Compound & Symmetry & Case & Method & Cell volume per atom [A^3/atom] & experimental value \\
\hline
PbFCl-type BaFI & - & [110] axis strained uniaxially by -2.25% & PBE & 31.2 & unstrained BaFI (P4/nmm): volume 28.74 Å³/atom (diffraction) \\
hexagonal CuFe & P-6m2 & under biaxial strain of -1% in the (10-10) plane & PBEsol & 11.1 & - \\
rhombohedral PtAu & R-3m & - & CHGNet 0.3.0 (machine-learned potential) & 16.9 & - \\
hexagonal HfMn6Sn6 & P6/mmm & spin-polarized, FM & PBEsol & 16.6 & - \\
WMoO6 & Pmm2 & +0.5% biaxial strain in the (010) plane & PET-OMat-S (machine-learned potential) & 14.4 & - \\
eta-Cu2In & P63/mmc & - & r2SCAN & 14.9 & - \\
ScAlO3 & R32 & - & PBE & 10.3 & ScAlO3 (Pnma): volume 9.30 Å³/atom (283 K, diffraction) \\
tetragonal AlHf2VO8 & I-4 & under biaxial strain of +2.4% in the (001) plane & PET-OMat-S (machine-learned potential) & 10.8 & - \\
Ba3Sn2TiO9 & P4/mmm & -0.8% biaxial strain in the (100) plane & r2SCAN & 13.6 & - \\
HfCo2Si2 & I4/mmm & - & PBE & 13.3 & - \\
hexagonal germanium monotelluride & P6_3/mmc & - & PBEsol & 26.2 & GeTe (Fm-3m): volume 27.16 Å³/atom (diffraction) \\
orthorhombic Ru11Ir & Pmm2 & - & r2SCAN & 13.5 & - \\
Mg2GaVP4 & I-4 & -1% biaxial strain in the (100) plane & optB88-vdW & 22.6 & - \\
trigonal CrMoN2 & P3m1 & under biaxial strain of -0.5% in the (0001) plane & PBEsol & 8.8 & - \\
trigonal GaAlB2N4 & P3m1 & under biaxial strain of +0.75% in the (0001) plane & MACE-MPA-0 (machine-learned potential) & 8.5 & - \\
Fe2Co2Pd3Ni & P2/m & +1.6% biaxial strain in the (001) plane & PBE & 13.3 & - \\
Nb2O5 & C2/m & - & PBEsol & 17.3 & Nb2O5 (C2/c): volume 11.91 Å³/atom (diffraction) \\
tetragonal lanthanum oxyfluoride & - & - & PET-OMAD-S+D3(BJ) (machine-learned potential) & 16.4 & volume 16.32 Å³/atom (diffraction) \\
monoclinic Ti5Pt3Si8 & Pm & - & PBEsol & 14.5 & - \\
rock-salt LuS & Fm-3m & - & PBE+D3 & 19.0 & volume 18.82 Å³/atom (diffraction) \\
BeCd2HgSe4 & Pm & - & PET-OMAD-S (machine-learned potential) & 25.0 & - \\
trigonal In2AlAsSb2 & P3m1 & - & PBEsol & 30.5 & - \\
cubic NaMoS3 & Pm-3m & - & rSCAN & 21.0 & - \\
Ta2WMo2 & Fmmm & +3% biaxial strain in the (001) plane & PET-OMat-S (machine-learned potential) & 17.3 & - \\
tetragonal GeSi2 & I-4m2 & - & PET-OMAD-S (machine-learned potential) & 20.8 & - \\
orthorhombic LiAlNbP3 & Ama2 & - & PBEsol & 19.0 & - \\
ScSb3STe5 & R3m & - & PBE+D3(BJ) & 29.4 & - \\
orthorhombic Nb3Mo3Al2 & Pmm2 & [100] axis strained uniaxially by +0.8% & r2SCAN & 16.3 & - \\
scheelite-type hafnium germanate & - & - & PBEsol & 10.2 & volume 10.34 Å³/atom (diffraction) \\
tetragonal Ba2ZrSnO6 & P4/mmm & - & AM05 & 14.4 & - \\
rhombohedral Cd2Mg3S3Se2 & R3m & - & PBEsol & 24.8 & - \\
cubic MoFe2Al & Fm-3m & - & EAM (force field) & 13.7 & - \\